First-principles data

[HSE06 + spin-orbit coupling] ordered MgTe0.75Se0.25 (space group P-4m2), positive charge carriers (holes): thermoelectric power (TEP) at 600 K with doping of 1e+18 per cubic centimetre = 634 uV/K, thermoelectric power (TEP) at 600 K with doping of 1e+19 per cubic centimetre = 437 uV/K, thermoelectric power (TEP) at 600 K with doping of 1e+20 per cubic centimetre = 253 uV/K, thermoelectric power (TEP) at 600 K with doping of 1e+21 per cubic centimetre = 108 uV/K
[r2SCAN+rVV10] AlCdCuTe3 (space group Cm), at 300 K: median MFP of heat-carrying phonons = 140 nm, κ-weighted median phonon speed = 1.8 km/s, median phonon scattering time for heat-carrying modes = 69 ps
[r2SCAN and HSE06] PdBF5 (space group P4/n): optical permittivity ε_opt = 2.46, ionic dielectric constant = 2.01, n = 1.57, refractive index anisotropy (Δn) = 0.269, sub-bandgap reflectance = 0.049, αel = 6.85 Å³ per formula unit
[r²SCAN] GaFeTb3S7 (space group P63), at 300 K: percentage ratio of third-order to harmonic forces under classical thermal sampling = 18, 100 × τ_4ph⁻¹/τ_total⁻¹ for heat-carrying modes = 12, wave-like tunneling share of κL in percent = 31
[r²SCAN] Zn(NH3)CO3 (space group Pna21): index of refraction for a-polarized light = 1.601, refractive index for light polarized along the b axis = 1.582, nc = 1.513
[HSE06 + spin-orbit coupling] tetragonal MoBaO4, positive charge carriers (holes): thermoelectric power (TEP) at 300 K with doping of 1e+18 per cubic centimetre = 772 uV/K, thermoelectric power (TEP) at 300 K with doping of 1e+19 per cubic centimetre = 574 uV/K, thermoelectric power (TEP) at 300 K with doping of 1e+20 per cubic centimetre = 376 uV/K, thermoelectric power (TEP) at 300 K with doping of 1e+21 per cubic centimetre = 186 uV/K
[r2SCAN+rVV10 and r2SCAN] BaAgAuSnSe4 (space group C2): elastic tensor component C11 = 67.5 GPa, elastic tensor component C12 = 24.0 GPa, elastic tensor component C13 = 28.1 GPa, elastic tensor component C22 = 43.3 GPa, elastic tensor component C23 = 23.5 GPa, elastic tensor component C33 = 59.5 GPa
[HSE06 + spin-orbit coupling] cubic double perovskite MoCaBa2O6, positive charge carriers (holes): thermoelectric power (TEP) at 600 K with doping of 1e+18 per cubic centimetre = 824 uV/K, thermoelectric power (TEP) at 600 K with doping of 1e+19 per cubic centimetre = 625 uV/K, thermoelectric power (TEP) at 600 K with doping of 1e+20 per cubic centimetre = 427 uV/K, thermoelectric power (TEP) at 600 K with doping of 1e+21 per cubic centimetre = 230 uV/K
[r²SCAN] CaH2F4 (space group Fddd): highest lattice vibrational frequency = 2003 cm-1, highest Γ-point LO phonon wavenumber = 2003 cm-1, phonon band centre = 554 cm-1, θD (from mean phonon frequency) = 1063 K, widest phononic band gap = 455 cm-1, zero-point vibrational energy (ZPVE) = 103.0 meV atom⁻¹
[r2SCAN+rVV10] SnZnMgSe4 (space group I-4): single-axis rms displacement u_rms (Mg, 0 K) = 0.061 Å, single-axis rms displacement u_rms (Zn, 0 K) = 0.051 Å, single-axis rms displacement u_rms (Sn, 0 K) = 0.039 Å, single-axis rms displacement u_rms (Se, 0 K) = 0.046 Å
[r²SCAN] Zr5YO12 (space group P1): specific heat capacity at constant volume cV (T = 298 K) = 0.468 J g⁻¹ K⁻¹
[r²SCAN] Sc6ReO12 (space group R-3): highest lattice vibrational frequency = 813 cm-1, phonon band centre = 371 cm-1, θD (from mean phonon frequency) = 712 K, widest phononic band gap = 59 cm-1, zero-point vibrational energy (ZPVE) = 69.0 meV atom⁻¹, specific heat capacity at constant volume cV (T = 298 K) = 0.553 J g⁻¹ K⁻¹
[r2SCAN+rVV10] MnSbSe4 (space group C2/m), at 300 K (remark: metallic, and in good metals electrons carry most of the heat; the lattice part leaves out scattering by electrons, so may be too high): lattice thermal conductivity = 7.2 W m⁻¹ K⁻¹, isotopically pure lattice thermal conductivity = 7.3 W m⁻¹ K⁻¹, κph with boundary scattering for 100 nm grains = 4.5 W m⁻¹ K⁻¹, lattice thermal diffusivity αL = 4.3 mm²/s, constant-volume volumetric heat capacity ρc_v = 1.65 MJ/(m³ K), anharmonic phonon linewidth as a percentage of phonon frequency (weighted by heat capacity) = 1.0
[r2SCAN + spin-orbit coupling] KNaS2O7 (space group P-1), electrons: thermoelectric power (TEP) at 300 K with doping of 1e+18 per cubic centimetre = -425 uV/K, thermoelectric power (TEP) at 300 K with doping of 1e+19 per cubic centimetre = -233 uV/K, thermoelectric power (TEP) at 300 K with doping of 1e+20 per cubic centimetre = -80 uV/K
[r2SCAN + spin-orbit coupling] kurgantaite SrCaB5O9Cl·H2O, free carriers (electrons): thermoelectric power (TEP) at 900 K with doping of 1e+18 per cubic centimetre = -561 uV/K, thermoelectric power (TEP) at 900 K with doping of 1e+19 per cubic centimetre = -364 uV/K, thermoelectric power (TEP) at 900 K with doping of 1e+20 per cubic centimetre = -178 uV/K
[r2SCAN and r2SCAN+rVV10] ThBaBr6 (space group Pmma): optical permittivity ε_opt = 4.16, ionic dielectric constant = 6.30, n = 2.04, refractive index anisotropy (Δn) = 0.133, sub-bandgap reflectance = 0.117, αel = 30.4 Å³ per formula unit
[HSE06 + spin-orbit coupling] YSbS3 (space group P21/m): intrinsic σ/τ at 900 K = 0.0021 ×10¹⁸ per Ω m s
[HSE06] SnGa2O4 (space group Ama2): optical permittivity ε_opt = 3.74, n = 1.93, refractive index anisotropy (Δn) = 0.078, sub-bandgap reflectance = 0.101, αel = 11.9 Å³ per formula unit
[HSE06 + spin-orbit coupling] Mg3LaAs3 (space group P63/mmc): undoped conductivity σ along lattice vector a divided by scattering time τ at 600 K = 0.00011 ×10¹⁸ per Ω m s, undoped conductivity σ along lattice vector a divided by scattering time τ at 900 K = 0.010 ×10¹⁸ per Ω m s
[r²SCAN] BiGa8As7 (space group F-43m): αV/3 at 300 K = 7.1 10⁻⁶/K, mean αL (300–1000 K) = 7.6 10⁻⁶/K, mean linear CTE at 300 K (full QHA) = 7.3 10⁻⁶/K, Grüneisen parameter γ at 300 K = 0.86, thermal pressure slope αV·KT at 300 K = 1.4 MPa/K, volumetric expansion from zero-point vibrations relative to the static lattice = 0.38 % of volume
[r²SCAN] CrON (space group C2/m): mean phonon frequency ⟨ω⟩ for Cr atoms = 323 cm-1, mean phonon frequency ⟨ω⟩ for O atoms = 480 cm-1, mean phonon frequency ⟨ω⟩ for N atoms = 654 cm-1
[r²SCAN] monoclinic InSe: Tr(ε∞)/3 = 9.90, ⟨ε_static⟩ = 16.0, mean polar phonon frequency = 24 meV, average phonon energy = 16 meV [experiment: InSe (layered, R3m): electronic permittivity 7.34 (in the basal plane, reflectivity); InSe (phase not stated): static permittivity 10.6]
[r2SCAN+U] Sr2Mn3H2P4O16 (space group P21/c): highest lattice vibrational frequency = 2643 cm-1, highest Γ-point LO phonon wavenumber = 2643 cm-1, phonon band centre = 532 cm-1, θD (from mean phonon frequency) = 1021 K, widest phononic band gap = 1195 cm-1, zero-point vibrational energy (ZPVE) = 99.0 meV atom⁻¹
[r²SCAN] HfBiSbO6 (space group P-31c): optical permittivity ε_opt = 4.74, ionic dielectric constant = 29.8, n = 2.18, refractive index anisotropy (Δn) = 0.069, sub-bandgap reflectance = 0.137, αel = 16.5 Å³ per formula unit
[r²SCAN] MoCuO4-III (space group P-1): highest lattice vibrational frequency = 926 cm-1, highest Γ-point LO phonon wavenumber = 926 cm-1, phonon band centre = 383 cm-1, θD (from mean phonon frequency) = 734 K, widest phononic band gap = 8 cm-1, zero-point vibrational energy (ZPVE) = 71.2 meV atom⁻¹
[r²SCAN] tetragonal scheelite BiVO4 (space group I41/a): optical permittivity ε_opt = 6.46, ionic dielectric constant = 68.2, n = 2.54, refractive index anisotropy (Δn) = 0.201, sub-bandgap reflectance = 0.190, αel = 11.7 Å³ per formula unit [experiment: BiVO4 (phase not stated): refractive index 2.45 (single crystal, at 670 nm, mean refractive index)]
[r2SCAN and r2SCAN+rVV10] KSbP2Se6 (space group P21): highest polar LO phonon frequency = 529 cm-1
[HSE06 + spin-orbit coupling] orthorhombic CoSb2: thermopower S (undoped, c direction, 300 K) = -2 uV/K, thermopower S (undoped, c direction, 600 K) = -3 uV/K, thermopower S (undoped, c direction, 900 K) = -5 uV/K
[r2SCAN+rVV10] Cs2GeCl6 (space group Fm-3m): vibrational free energy at 50 K = 27 meV atom⁻¹, vibrational free energy at 100 K = 21 meV atom⁻¹, vibrational free energy at 200 K = -3 meV atom⁻¹, vibrational free energy at 298 K = -37 meV atom⁻¹, vibrational free energy at 600 K = -187 meV atom⁻¹, vibrational free energy at 1000 K = -445 meV atom⁻¹
[r2SCAN+rVV10] In3CuSb2Te2 (space group P-4m2), at 600 K: upper cut-off frequency enclosing 50% of the integrated spectral thermal conductivity κ(ω) = 30 cm-1, upper cut-off frequency enclosing 90% of the integrated spectral thermal conductivity κ(ω) = 65 cm-1
[HSE06 + spin-orbit coupling] MgCu4Sn (space group F-43m): intrinsic σ/τ at 300 K = 440 ×10¹⁸ per Ω m s, intrinsic σ/τ at 600 K = 440 ×10¹⁸ per Ω m s, intrinsic σ/τ at 900 K = 450 ×10¹⁸ per Ω m s
[r²SCAN] RbBrO4 (space group Pnma): highest lattice vibrational frequency = 932 cm-1, highest Γ-point LO phonon wavenumber = 932 cm-1, phonon band centre = 337 cm-1, θD (from mean phonon frequency) = 647 K, widest phononic band gap = 392 cm-1, zero-point vibrational energy (ZPVE) = 62.7 meV atom⁻¹